When ordered In0.5Al0.5N (P3m1) (+0.5% (0001) biaxial strain) is calculated with GGA-PBE, the harmonic average of the effective mass of holes over crystal directions is 0.405 mₑ, the energy relative to the unstrained structure is 0.628 meV atom⁻¹ and the mean in-plane stress σ_∥ (positive = tensile) is 1.487 GPa.

We ran r2SCAN meta-GGA on the cesium gold sulfide CsAu3S2 (P-3m1) and found that its electron band mass is 0.38 mₑ.

When the scandium gallium aluminum nitride ScGaAl2N4 (P-42m) (shear strain of +2.25% between the [001] and [100] directions) is calculated with GW (G₀W₀@PBE), the computed minimum vertical band gap is 4.509 eV.

We ran SevenNet-0 (machine-learned potential) on BeIn2P2S (P-6m2) and found that its enthalpy of formation is -0.06 eV/atom.

When AuCu5Sn6 intermetallic (P-3m1) (-3% (10-10) biaxial strain) is calculated with PET-OMat-S (machine-learned potential), the energy relative to the unstrained structure is 10.36 meV atom⁻¹ and the mean in-plane stress σ_∥ (positive = tensile) is -2.445 GPa.

We ran GGA-PBEsol on the hafnium tungsten titanium oxide HfWTi2O8 (Pm) ((001) in-plane biaxial strain of +1%, no out-of-plane cell relaxation) and found that its energy relative to the unstrained structure is 3.201 meV atom⁻¹ and its mean in-plane stress σ_∥ (positive = tensile) is 4.966 GPa.

When Bi4O3Te3 (C2) is calculated with r2SCAN+D3(BJ)-ATM, the enthalpy of formation is -0.57 eV/atom.

We ran GGA-PBE on GaAlN2 (R3m) and found that its volume per atom is 11.2 Å3/atom.

When HfZrTa2O8 (Pm) (-4.5% uniaxial strain along [100]) is calculated with r2SCAN meta-GGA, the a is 5.152 Å, the lattice constant b is 3.341 Å, the c-axis lattice parameter is 7.832 Å, the mass density is 9.662 g/cc, the mean nearest-neighbour (NN) spacing is 2.057 Å and the shortest bond length from Hf to its first coordination sphere is 2.043 Å.

We ran SevenNet-l3i5 (machine-learned potential) on InAl5Sb2As4 (Pmm2) and found that its enthalpy of formation is -0.33 eV/atom.

When Ta3WC2N2 (Cm) is calculated with GGA-PBEsol, the N(E) within ~0.2 eV of E_F is 0.390 states/eV per atom.

We ran revPBE on a nanosheet of bismuth chloride BiCl3 and found that its electron affinity (EA) is 4.28 eV.

We ran optB88-vdW on ordered Ge0.5Sn0.5N (R-3m) (remark: without LO-TO splitting) and found that its highest Γ-point phonon frequency is 423 cm⁻¹.

We ran GGA-PBEsol on beta-quartz GeO2 (P6_222) (remark: doubtful) and found that its harmonic average of the effective mass of holes over crystal directions is 3.420 mₑ.

When the bismuth oxide Bi2O3 (R-3c) is calculated with SevenNet-0 (machine-learned potential), the enthalpy of formation is -1.24 eV/atom. In the lab, Bi2O3 (monoclinic, P21/c) shows a formation enthalpy of -574 kJ/mol, or -1.19 eV/atom (298 K).

We ran GGA-PBEsol on ordered Ta0.75Nb0.25Ni2 (P3m1) and found that its volume per atom is 12.5 Å3/atom.

When the lanthanum lutetium aluminum oxide LaLuAl2O6 (R32) is calculated with SevenNet-0 (machine-learned potential) (remark: without LO-TO splitting), the highest Γ-point phonon frequency is 734 cm⁻¹.

When Co2CS (Pmn2_1) ((010) in-plane biaxial strain of -1.5%, no out-of-plane cell relaxation) is calculated with GGA-PBE, the N(E) within ~0.2 eV of E_F is 0.736 states/eV per atom, the energy relative to the unstrained structure is 7.533 meV atom⁻¹ and the mean in-plane stress σ_∥ (positive = tensile) is -7.042 GPa.

We ran GGA-PBEsol on ordered TiGa0.5Al0.5 (Cmmm) (-0.75% axial strain in the [010] direction) and found that its volume per atom is 15.4 Å3/atom.

When the calcium titanium tin oxide Ca2TiSnO6 (P4/mmm) (in the unit cell of Pb2TiSnO6) is calculated with MACE-MPA-0 (machine-learned potential), the lowest ω_opt(Γ) (< 0 if imaginary) is -195.7 cm⁻¹.

We ran DFT-LDA on the cesium barium bromide CsBaBr3 (Pnma) (in the unit cell of CsPbBr3) and found that its electron band mass is 0.70 mₑ.

We ran DFT-LDA on In3P2As (P3m1) ((0001) in-plane biaxial strain of +2%, no out-of-plane cell relaxation) and found that its energy relative to the unstrained structure is 9.210 meV atom⁻¹ and its mean in-plane stress σ_∥ (positive = tensile) is 2.931 GPa.

When ordered Sn0.5Si0.5O2 (C2/m) ((100) in-plane biaxial strain of +2%, no out-of-plane cell relaxation) is calculated with DFT-LDA, the electron band mass is 0.53 mₑ.

We ran GFN1-xTB (tight binding) on ordered W0.75Mo0.25S2 (P-6m2) (remark: doubtful: it relaxed to a cell whose proportions differ from the given one's by over 8%) and found that its computed minimum vertical band gap is 1.075 eV. Measurements on W0.75Mo0.25S2 (alloy, P63/mmc) find a band gap of 2.27 eV (1 layer, 300 K, scanning tunnelling spectroscopy).

When the tin oxide SnO (Pmn2_1) (-0.5% (010) biaxial strain) is calculated with HSE06@PBE, the computed E_g is 2.00 eV. Experimentally, unstrained SnO (P4/nmm) has a band gap of 0.7 eV.

When ordered Sn0.25Si0.75 (R3m) is calculated with DFT-LDA, the volume per atom is 23.1 Å3/atom.

We ran DFT-LDA on Mn5PtNi4 intermetallic (P4/mmm) (remark: doubtful: it includes the strain energy of another functional's geometry) and found that its enthalpy of formation is 0.20 eV/atom.

We ran PBE+U on the barium scandium iron oxide Ba2ScFeO5 (Imma) and found that its net magnetization is 0.00 Bohr magnetons per atom.

We ran GGA-PBEsol on ordered Si0.5Ge0.5 (Pmma) ((010) in-plane biaxial strain of +3%, no out-of-plane cell relaxation) and found that its energy relative to the unstrained structure is 22.91 meV atom⁻¹ and its mean in-plane stress σ_∥ (positive = tensile) is 5.295 GPa.

When Mn2FePtNi12 (Pmmm) (-2% biaxial strain in the (010) plane) is calculated with MACE-MPA-0 (machine-learned potential), the volume per atom is 11.4 Å3/atom.

When the niobium vanadium nitride Nb2VN3 (C2/m) (+1% (001) biaxial strain) is calculated with r2SCAN meta-GGA, the longest Nb bond length in the first coordination shell is 2.239 Å and the out-of-plane strain ε_⊥ for the (001) orientation is -0.632 %.

When Ru2MoSi6 (I4/mmm) is calculated with DFT-LDA, the volume per atom is 12.9 Å3/atom.